When ordered W0.5Mo0.5S2 (R3m, rhombohedral) ((0001) in-plane biaxial strain of +1%) is calculated with PBE+D3(BJ), the lattice constant a is 3.185 Å, the lattice constant c is 35.89 Å, the density is 6.445 g/cm³, the mean distance to the nearest neighbour is 2.410 Å, the shortest distance from S to its first shell of neighbours is 2.406 Å and the longest distance from S to its first shell of neighbours is 2.414 Å.
When violarite (Ni2FeS4) (Fd-3m, cubic) ((111) in-plane biaxial strain of +1.5%) is calculated with DFT-PBEsol, the lattice constant a is 9.286 Å, the density is 5.005 g/cm³, the mean distance to the nearest neighbour is 2.144 Å, the shortest distance from Fe to its first shell of neighbours is 2.092 Å, the longest distance from Fe to its first shell of neighbours is 2.094 Å and the strain normal to the (111) plane is -1.661 %. Experiment gives unstrained Ni2FeS4 (violarite, spinel type, Fd-3m) a = 9.464 Å (298 K, X-ray diffraction) and a density of 4.725 g/cm³ (298 K, X-ray diffraction).
We ran PBE+D3(BJ) on MoSeS (P-6m2) (+1.5% biaxial strain in the (0001) plane) and found that its lattice constant a is 3.259 Å, its lattice constant c is 24.69 Å, its density is 6.053 g/cm³, its mean distance to the nearest neighbour is 2.465 Å, its shortest distance from Se to its first shell of neighbours is 2.524 Å and its longest distance from Se to its first shell of neighbours is 2.532 Å.
When Co2PCl (R3m, rhombohedral) (at 1 GPa) is calculated with rev-vdW-DF2, the lattice constant a is 3.410 Å, the lattice constant c is 19.20 Å, the density is 4.748 g/cm³, the mean distance to the nearest neighbour is 2.198 Å, the shortest distance from Cl to its first shell of neighbours is 2.329 Å and the longest distance from Cl to its first shell of neighbours is 2.329 Å.
We ran DFT-r2SCAN on W3Nb (Ama2, orthorhombic) and found that its lattice constant a is 5.120 Å, its lattice constant b is 7.212 Å, its lattice constant c is 7.215 Å, its density is 16.07 g/cm³ and its mean distance to the nearest neighbour is 2.621 Å.
When MnCuSb (I-4m2, tetragonal) (-2% [110] uniaxial strain) is calculated with DFT-PBE, the lattice constant a is 4.296 Å, the lattice constant c is 6.103 Å, the density is 7.088 g/cm³, the mean distance to the nearest neighbour is 2.635 Å, the shortest distance from Sb to its first shell of neighbours is 2.635 Å and the longest distance from Sb to its first shell of neighbours is 2.635 Å.
We ran DFT-PBEsol on Ni4PdPtFe2 (Amm2, orthorhombic) (-0.5% [001] uniaxial strain) and found that its lattice constant a is 3.618 Å, its lattice constant b is 7.234 Å, its lattice constant c is 7.258 Å, its density is 11.33 g/cm³, its mean distance to the nearest neighbour is 2.477 Å and its shortest distance from Fe to its first shell of neighbours is 2.456 Å.
We ran DFT-PBEsol on InSc5N6 (C2/m, monoclinic) and found that its lattice constant a is 10.52 Å, its lattice constant b is 3.187 Å, its lattice constant c is 9.003 Å, its density is 5.156 g/cm³, its mean distance to the nearest neighbour is 2.214 Å and its β of the conventional cell is 115.3 °.
We ran DFT-PBEsol on GeBiSbTe4 (R3m, rhombohedral) ((0001) in-plane biaxial strain of +2%) and found that its lattice constant a is 4.355 Å, its lattice constant c is 38.69 Å, its density is 7.163 g/cm³, its mean distance to the nearest neighbour is 3.010 Å, its shortest distance from Te to its first shell of neighbours is 2.906 Å and its longest distance from Te to its first shell of neighbours is 3.366 Å.
When ordered Nb0.5Ta0.5Te2 (R3m, rhombohedral) (at 1.5 GPa) is calculated with PBE+D3(BJ), the lattice constant a is 3.603 Å, the lattice constant c is 39.56 Å, the density is 8.784 g/cm³, the mean distance to the nearest neighbour is 2.775 Å and the mean distance from the Te site to its 3 nearest neighbours is 2.776 Å.
We ran DFT-PBEsol on GeSi2N4 (P2_1/m, monoclinic) and found that its lattice constant a is 7.766 Å, its lattice constant b is 2.976 Å, its lattice constant c is 7.805 Å, its density is 3.916 g/cm³, its mean distance to the nearest neighbour is 1.754 Å and its β of the conventional cell is 119.6 °.
We ran DFT-PBE on RbLuAg8Sb4 (C2/m) and found that its lattice constant a is 17.29 Å, its lattice constant b is 4.554 Å, its lattice constant c is 8.714 Å, its density is 8.158 g/cm³, its mean distance to the nearest neighbour is 2.897 Å and its β of the conventional cell is 107.1 °.
When NiBa2As2O8 (C2/m, monoclinic) is calculated with PBE+U, the lattice constant a is 12.53 Å, the lattice constant b is 5.425 Å, the lattice constant c is 7.167 Å and the β of the conventional cell is 107.1 °.
We ran DFT-PBEsol on rutile-type tantalum dioxide and found that its lattice constant a is 4.958 Å, its lattice constant c is 2.850 Å, its density is 10.10 g/cm³, its mean distance to the nearest neighbour is 2.007 Å, its shortest distance from O to its first shell of neighbours is 2.007 Å and its longest distance from O to its first shell of neighbours is 2.068 Å. When TaO2 (P42/mnm) is measured, a = 4.709, c = 3.065 Å (tetragonal) and the density is 10 g/cm³ (tetragonal, 298 K).
We ran DFT-PBE on SnNiCuAg (Pmm2, orthorhombic) (-1.5% [001] uniaxial strain) and found that its lattice constant a is 4.496 Å, its lattice constant b is 5.491 Å, its lattice constant c is 5.036 Å, its density is 9.318 g/cm³, its mean distance to the nearest neighbour is 2.686 Å and its shortest distance from Cu to its first shell of neighbours is 2.703 Å.
We ran DFT-PBE on Ti2CN (R-3m, rhombohedral) (+2.4% [1-100] uniaxial strain) and found that its lattice constant a is 3.083 Å, its lattice constant c is 14.82 Å, its density is 5.044 g/cm³, its mean distance to the nearest neighbour is 2.144 Å, its shortest distance from Ti to its first shell of neighbours is 2.143 Å and its longest distance from Ti to its first shell of neighbours is 2.189 Å.
When In2Ga3Sb5 (I-4m2) is calculated with DFT-PBEsol, the lattice constant a is 4.434 Å, the lattice constant c is 31.34 Å, the density is 5.647 g/cm³, the mean distance to the nearest neighbour is 2.702 Å, the shortest distance from Sb to its first shell of neighbours is 2.664 Å and the longest distance from Sb to its first shell of neighbours is 2.793 Å.
When AlRuLa2O6 (I4/m, tetragonal) is calculated with DFT-PBEsol, the lattice constant a is 5.417 Å, the lattice constant c is 7.815 Å, the density is 7.268 g/cm³, the mean distance to the nearest neighbour is 2.018 Å, the shortest distance from Al to its first shell of neighbours is 1.885 Å and the longest distance from Al to its first shell of neighbours is 1.891 Å.
We ran DFT-PBE on Ti2BiLiO6 (Pmm2, orthorhombic) (+2.4% [100] uniaxial strain) and found that its lattice constant a is 3.809 Å, its lattice constant b is 7.527 Å, its lattice constant c is 4.795 Å, its density is 4.924 g/cm³, its mean distance to the nearest neighbour is 1.920 Å and its shortest distance from Li to its first shell of neighbours is 2.002 Å.
We ran DFT-PBE on ZnSn2GeO4 (Cm) and found that its lattice constant a is 5.491 Å, its lattice constant b is 5.458 Å, its lattice constant c is 9.426 Å, its density is 5.343 g/cm³, its mean distance to the nearest neighbour is 2.055 Å and its β of the conventional cell is 104.8 °.
When rhenium (Re) (P6_3/mmc, hexagonal) (+2% [0001] uniaxial strain) is calculated with DFT-PBE, the lattice constant a is 2.762 Å, the lattice constant c is 9.131 Å, the density is 20.50 g/cm³, the mean distance to the nearest neighbour is 2.762 Å, the shortest distance from Re to its first shell of neighbours is 2.762 Å and the longest distance from Re to its first shell of neighbours is 2.785 Å. Experiment gives unstrained Re (hcp, P63/mmc) a density of 21 g/cm³ (293 K).
We ran DFT (LDA) on NiFeB2 (Pmn2_1, orthorhombic) ((001) in-plane biaxial strain of +2%) and found that its lattice constant a is 3.114 Å, its lattice constant b is 5.154 Å, its lattice constant c is 3.842 Å, its density is 7.334 g/cm³, its mean distance to the nearest neighbour is 1.949 Å and its shortest distance from B to its first shell of neighbours is 1.859 Å.
When PtRu4 (P-3m1, trigonal) ((0001) in-plane biaxial strain of -3%) is calculated with DFT-r2SCAN, the lattice constant a is 2.635 Å, the lattice constant c is 22.27 Å, the density is 14.87 g/cm³, the mean distance to the nearest neighbour is 2.619 Å, the shortest distance from Pt to its first shell of neighbours is 2.635 Å and the longest distance from Pt to its first shell of neighbours is 2.957 Å.
We ran DFT-r2SCAN on Pb2FeTaO6 (Fm-3m) (+3% uniaxial strain along [111]) (remark: not the ground state) and found that its lattice constant a is 8.038 Å, its density is 9.565 g/cm³, its mean distance to the nearest neighbour is 2.157 Å, its shortest distance from Ta to its first shell of neighbours is 1.990 Å, its longest distance from Ta to its first shell of neighbours is 1.990 Å and its mean transverse strain is -0.831 %.
When Al2AsSb (P-4m2) is calculated with DFT-PBEsol, the lattice constant a is 4.185 Å, the lattice constant c is 5.919 Å, the density is 4.014 g/cm³, the mean distance to the nearest neighbour is 2.533 Å, the shortest distance from Al to its first shell of neighbours is 2.501 Å and the longest distance from Al to its first shell of neighbours is 2.628 Å.
We ran DFT-PBEsol on Ni2TiCoGe4 (Pm, monoclinic) ((100) in-plane biaxial strain of +2%) and found that its lattice constant a is 5.311 Å, its lattice constant b is 3.655 Å, its lattice constant c is 5.850 Å, its density is 7.527 g/cm³, its mean distance to the nearest neighbour is 2.384 Å and its shortest distance from Co to its first shell of neighbours is 2.345 Å.
We ran DFT-PBE on TiGeSi (F222, orthorhombic) (-1% [001] uniaxial strain) and found that its lattice constant a is 4.949 Å, its lattice constant b is 8.477 Å, its lattice constant c is 8.613 Å, its density is 5.463 g/cm³, its mean distance to the nearest neighbour is 2.581 Å and its shortest distance from Ti to its first shell of neighbours is 2.581 Å.
When ordered ZnSe0.6Te0.4 (Imm2, orthorhombic) (-1% [001] uniaxial strain) is calculated with DFT-r2SCAN, the lattice constant a is 4.154 Å, the lattice constant b is 20.78 Å, the lattice constant c is 5.761 Å, the density is 5.469 g/cm³, the mean distance to the nearest neighbour is 2.486 Å and the shortest distance from Zn to its first shell of neighbours is 2.449 Å.
When LaSm (P4/mmm, tetragonal) is calculated with DFT-PBEsol, the lattice constant a is 3.616 Å, the lattice constant c is 5.069 Å, the density is 7.247 g/cm³, the mean distance to the nearest neighbour is 3.600 Å and the shortest distance from Sm to another atom is 3.600 Å.
We ran PBE+D3(BJ) on As2OTe2 (P4/nmm, tetragonal) (at 4 GPa) and found that its lattice constant a is 3.823 Å, its lattice constant c is 14.13 Å, its density is 6.771 g/cm³, its mean distance to the nearest neighbour is 2.462 Å, its shortest distance from O to its first shell of neighbours is 2.196 Å and its longest distance from O to its first shell of neighbours is 2.196 Å.
We ran DFT-PBEsol on TaCuS3 (Pnma, orthorhombic) ((001) in-plane biaxial strain of +1%) and found that its lattice constant a is 9.484 Å, its lattice constant b is 3.509 Å, its lattice constant c is 11.60 Å, its density is 5.861 g/cm³, its mean distance to the nearest neighbour is 2.276 Å and its shortest distance from Ta to its first shell of neighbours is 2.299 Å. When TaCuS3 (Pnma) is measured, a = 9.49, b = 3.53, c = 11.82 Å (diffraction, on the paper's own axes).
We ran DFT-PBEsol on V2NPO (P2/m) and found that its lattice constant a is 5.198 Å, its lattice constant b is 2.546 Å, its lattice constant c is 6.000 Å, its density is 3.737 g/cm³, its mean distance to the nearest neighbour is 2.024 Å and its β of the conventional cell is 114.3 °.